Calculated properties

When the (100) surface of BiAs (C2/m) (3.6 Å film) is calculated with DFT-PBE, the calculated band gap is 0.00 eV. When hcp aluminium is calculated with revPBE, the density of states within about 0.4 eV of the Fermi level is 0.418 states/eV per atom. When an In-for-Mn substitution (In_Mn) in K6MnO4 (P6_3mc) (site fraction 1/4) is calculated with RPBE (remark: doubtful: the moment doesn't fit the electron count, so bands are partly filled on this k-mesh), the net spin moment of the cell is 14.26 μB and the largest spin moment on one atom is 4.144 μB. When the (111) fluorite-type lutetium dihydride surface (film 11.6 angstroms in thickness) is calculated with DFT-PBE, the distance between the film's outermost nuclei is 10.39 Å and the shortest distance between two atoms is 2.093 Å. When the (311) cubic dimagnesium germanide surface (film 13.4 angstroms in thickness) is calculated with DFT-r2SCAN, the surface energy is 1.30 J/m². When the (110) fluorite-type Al2Cu surface (film 10.1 angstroms in thickness) is calculated with rSCAN, the work function is 4.65 eV. We ran PBE+D3 on a neutral vacant N site (Va_N) (site 5 of 6) in InGaAl4N6 (Cm) (36-atom simulation cell) (remark: doubtful: the moment doesn't fit the electron count, so bands are partly filled on this k-mesh) and found that its net spin moment of the cell is 0.672 μB and its largest spin moment on one atom is 0.053 μB. We ran DFT-PBEsol on the (010) Fe3Co surface (Cmmm) (film 7.9 angstroms in thickness) and found that its mean distance to the nearest neighbour is 2.387 Å, its distance between the film's outermost nuclei is 5.995 Å and its shortest distance between two atoms is 2.336 Å. When a sheet of Fe2AsI is calculated with DFT-PBEsol, the density of states within about 0.4 eV of the Fermi level is 0.695 states/eV per atom, the spin polarisation near the Fermi level is -13.13 % and the largest spin moment on one atom is 2.541 μB. We ran r2SCAN+rVV10 on GaSb (gallium(III) antimonide) and found that its volume is 28.5 Å³ per atom. When rock-salt ZnO (Fm-3m) is calculated with DFT-PBEsol, the volume is 9.7 Å³ per atom. In experiments on ZnO (P63mc), the volume is 11.90 Å³/atom (293 K, diffraction). When a nanosheet of ordered Cd0.5Zn0.5Cl2 (C2/m) (2 monolayers) is calculated with r2SCAN+D3(BJ), the electron affinity is 3.65 eV.